Within revPBE+D3(BJ), Ga2 Se1 Te1 (space group P-3m1, no. 164) is found to have a volume of 26.5 Å³ per atom. O9 Ru1 Sr3 Ti2 (space group P-3m1, no. 164) was studied in DFT-PBEsol, where its volume equals 11.8 Å³ per atom. scheelite-type barium tungstate (space group I4<sub>1</sub>/a, no. 88) was studied in DFT-PBEsol, where its volume equals 16.4 Å³ per atom. Within MACE-MPA-0 (machine-learned potential), tungsten mononitride (WN) (space group P6<sub>3</sub>/mmc, no. 194) is found to have a volume of 9.9 Å³ per atom. Measurements on WN (P-6m2) find a volume of 10.23 Å³/atom (diffraction). Ag2 As1 Li2 Sb3 Sn2 (space group Fmm2, no. 42) was studied in PBE+D3, where its volume equals 26.5 Å³ per atom. anatase titanium dioxide (space group I4<sub>1</sub>/amd, no. 141) was studied in Buckingham (force field), where its volume equals 11.3 Å³ per atom. In experiments on it, the volume is 11.36 Å³/atom (diffraction). Within SevenNet-0 (machine-learned potential), Cd3 Pb3 S1 Se2 Te3 (space group Cm, no. 8) is found to have a volume of 28.6 Å³ per atom. IGZO (InGaZnO<sub>4</sub>) (space group R3m, no. 160) was studied in SevenNet-0+D3(BJ) (machine-learned potential), where its volume equals 11.9 Å³ per atom. Within DFT-PBE, zirconia (ZrO<sub>2</sub>) (space group P4<sub>2</sub>/nmc, no. 137) is found to have a volume of 11.6 Å³ per atom. Experiment gives ZrO2 (P42/nmc) a volume of 11.16 Å³/atom (diffraction). C1 N4 Nb4 (space group I4/m, no. 87) was studied in PET-OMat-S (machine-learned potential), where its volume equals 11.8 Å³ per atom. Hf1 N2 W1 (space group P-6m2, no. 187) was studied in DFT-r2SCAN, where its volume equals 10.8 Å³ per atom. lithium thiogallate (LiGaS<sub>2</sub>) (space group I-42d, no. 122) was studied in PET-MAD-S 1.6 (machine-learned potential), where its volume equals 20.0 Å³ per atom. In the lab, LiGaS2 (Pna21) shows a volume of 20.01 Å³/atom (diffraction). Within GFN1-xTB (tight binding), Bi4 Se1 Te5 (space group R3m, no. 160) is found to have a volume of 29.9 Å³ per atom. Within MEAM (force field), CoAl7 (space group P2/m) is found to have a volume of 15.3 Å³ per atom. O4 Sn1 Zr1 (space group Pmma, no. 51) was studied in AM05, where its volume equals 20.6 Å³ per atom. Within DFT-PBEsol, AgInSe2 (space group P4/nmm) is found to have a volume of 21.9 Å³ per atom. Experimentally, AgInSe2 (I-42d) has a volume of 27.00 Å³/atom (diffraction). Within DFT-PBEsol, Ga1 Ti2 (space group P6<sub>3</sub>/mmc, no. 194) is found to have a volume of 15.6 Å³ per atom. As measured, it has a volume of 16.15 Å³/atom (diffraction). Cd1 Cu2 Zr1 (space group Fm-3m, no. 225) was studied in DFT-PBE, where its volume equals 16.4 Å³ per atom. Within DFT-PBEsol, Hg1 K1 O2 Rb1 (space group Cmcm, no. 63) is found to have a volume of 22.7 Å³ per atom. Within DFT-PBE, As1 Ga6 N1 P4 (space group P1, no. 1) is found to have a volume of 19.5 Å³ per atom. Within DFT-PBEsol, Ni2 Pd1 Pt1 Si4 (space group Pm, no. 6) is found to have a volume of 13.3 Å³ per atom. Al1 As1 Ga2 Sb2 (space group Imm2, no. 44) was studied in PET-MAD-S 1.6 (machine-learned potential), where its volume equals 26.9 Å³ per atom. N2 Nb1 Ti1 (space group P4/mmm, no. 123) was studied in DFT-PBEsol, where its volume equals 10.0 Å³ per atom. Within MACE-MPA-0 (machine-learned potential), half-Heusler DyNiSb is found to have a volume of 21.5 Å³ per atom. When it is measured, the volume is 20.92 Å³/atom (diffraction). Within PET-OMat-S+D3(BJ) (machine-learned potential), InGaTe2 (space group P63mc) is found to have a volume of 32.5 Å³ per atom. Within DFT-PBEsol, TaNbC2 (space group R-3m) is found to have a volume of 11.0 Å³ per atom. Within DFT (LDA), Ni2 S2 Tl1 (space group I4/mmm, no. 139) is found to have a volume of 16.7 Å³ per atom. As measured, it has a volume of 18.36 Å³/atom (diffraction). Within PBE+D3(BJ), Al1 Ga1 Sb2 (space group Cm, no. 8) is found to have a volume of 29.1 Å³ per atom. Within DFT-PBE, Cd3 Mg3 S2 Se4 (space group Cm, no. 8) is found to have a volume of 27.0 Å³ per atom. Within r²SCAN+D3(BJ), Nb2 S5 Se1 Te2 W2 (space group Pm, no. 6) is found to have a volume of 21.1 Å³ per atom. Within DFT-PBEsol, KInGa2 (space group Fm-3m) is found to have a volume of 23.3 Å³ per atom. Ga3 In1 N4 (space group Cm, no. 8) was studied in DFT-r2SCAN, where its volume equals 12.4 Å³ per atom.